DFT results

| Formula | Symmetry | System | expt. | Theory | Remark | Result |
|---|---|---|---|---|---|---|
| tetragonal ScCoC | P42/mmc | FM state | - | DFT-PBEsol | doubtful | largest spin moment on one atom 0.280 μB |
| triclinic ordered Mg1.5Zn0.5PbS2Se | P1 | biaxial ε_∥ = +0.75%, (001) plane | - | DFT-HSE06 | - | longest distance from Mg to its first shell of neighbours 2.624 Å; strain normal to the (001) plane -0.922 % |
| rhombohedral KClF6 | R-3m | biaxial ε_∥ = +1.6%, (11-20) plane | - | PET-MAD-S 1.6 (machine-learned potential) | - | energy relative to the unstrained cell 0.953 meV/atom; mean in-plane stress, positive in tension 0.618 GPa |
| triclinic ordered Cs0.5Rb1.5Cd2OTe2 | P1 | - | - | DFT-PBEsol | - | formation energy -0.90 eV/atom |
| monoclinic FeGaI6 | Cm | - | - | GW (G0W0 from r²SCAN) | - | calculated band gap 3.25 eV |
| triclinic C4H6N2O4 | P-1 | at p = 1 GPa | - | HSE06+D3(BJ) | doubtful | electron effective mass 4.67 m_e |
| cubic MgZr3N4 | Pm-3m | - | - | DFT-PBEsol | - | bulk modulus 247 GPa |
| MoRu6Co3 | P3m1 | - | - | DFT-PBEsol | - | volume 12.7 Å³/atom |
| rhombohedral In4Al3NAs6 | R3m | - | - | PET-OMat-S (machine-learned potential) | - | formation energy -0.21 eV/atom |
| orthorhombic Ir4Ni5Pt | Amm2 | - | - | PET-OMat-S (machine-learned potential) | - | bulk modulus 248 GPa |
| cubic V3Cu | Pm-3m | - | - | DFT (LDA) | - | density of states within about 0.2 eV of the Fermi level 1.617 states/eV per atom; mean Fermi velocity 2.403 10⁵ m/s |
| orthorhombic CaAg2 | Imma | biaxial ε_∥ = +1%, (001) plane | CaAg2 (Imma): a = 4.68, b = 7.26, c = 8.14 Å (diffraction, on the paper's own axes) | DFT-r2SCAN | - | lattice constant a 4.729 Å; lattice constant b 7.366 Å; lattice constant c 8.034 Å; density 6.072 g/cm³; mean distance to the nearest neighbour 2.903 Å; shortest distance from Ca to its first shell of neighbours 3.231 Å |
| AgCd2InS4 | Cm | - | - | DFT-r2SCAN | - | volume 25.1 Å³/atom |
| trigonal Ca2H3Br | P-3m1 | uniaxially strained by +1.6% along [0001] | - | HSE06+BSE | - | refractive index at 589 nm with excitons 2.403 |
| orthorhombic Pt5Ni7 | Pmmm | - | - | DFT-PBEsol | - | volume 12.5 Å³/atom |
| rhombohedral Y3ScO6 | R-3 | - | - | DD-r²SCANH | - | calculated band gap 7.16 eV |
| In4Al2NAs5 | Pm | - | - | DFT-PBEsol | - | volume 23.9 Å³/atom |
| tetragonal Ca7Sb3O2 | I4/mmm | in the unit cell of Ca7Bi3O2 | - | MS-PBEl | - | density of states within about 0.4 eV of the Fermi level 0.387 states/eV per atom |
| infinite-layer SrCuO2 | P4/mmm | at 8 GPa | - | DFT-r2SCAN | - | volume 12.4 Å³/atom |
| CCl3F3Ge | C2/m | - | - | PET-MAD-S 1.6+D3(BJ) (machine-learned potential) | - | formation energy -1.40 eV/atom |
| Mn3Fe2Co3 | Pmm2 | - | - | DFT-PBEsol | doubtful | volume 10.1 Å³/atom |
| trigonal Sr3Sc2ZrO9 | P-3m1 | - | - | vdW-DF2 | - | density of states within about 0.4 eV of the Fermi level 0.761 states/eV per atom |
| tetragonal LiAgCrO4 | I-4 | - | - | DFT-r2SCAN | - | median energy of the optical transitions 4.463 eV |
| trigonal ordered Cd0.125Mg0.875S0.75Se0.25 | P3m1 | - | - | HSEsol | - | calculated smallest direct gap 3.287 eV |